| formula | symmetry | functional | bulk modulus B [GPa] | expt. |
|---|---|---|---|---|
| Al3Ru4Ta | No. 229 | r²SCAN | 240 | - |
| Hf4In3O12 | No. 146 | PBEsol | 188 | - |
| RhHf2Li | No. 225 | PBEsol | 133 | - |
| D022 NbAl3 | I4/mmm | r²SCAN | 136 | - |
| WN | Pm-3m | r²SCAN | 374 | WN (P-6m2): bulk modulus = 342 GPa (powder, hydrostatic volume compression) |
| TiAlGaZnN4 | No. 7 | r²SCAN | 187 | - |
| Co3FeSi8 | No. 221 | r²SCAN | 196 | - |
| Ti3Si | No. 62 | r²SCAN | 123 | - |
| Ru2DySiC | No. 63 | r²SCAN | 198 | - |
| Zr2CsN3 | No. 164 | r²SCAN | 134 | - |
| CaBe2Ge2-type Ir2YSi2 | - | r²SCAN | 194 | - |
| OsRe5Ti14ScB18 | No. 38 | PBEsol | 258 | - |